[RPBE] tetragonal Fe2B: lattice parameter along the a axis = 5.097 angstrom, unit cell dimension c = 4.273 angstrom; vs experiment: a = 5.109, c = 4.248 Å (CuAl2 type)
[HSEsol] L12 LuPt3 (Pm-3m): lattice parameter along the a axis = 4.012 angstrom; vs experiment: a = 4.027 Å (diffraction)
[optB86b-vdW] rocksalt TiC (Fm-3m): lattice parameter along the a axis = 4.316 angstrom; vs experiment: a = 4.315 Å (NaCl type (B1))
[LAK] Sm-Pd-Al compound SmPd2Al3 (P6/mmm): lattice parameter along the a axis = 5.451 angstrom, unit cell dimension c = 4.282 angstrom; vs experiment: a = 5.413, c = 4.2 Å (diffraction)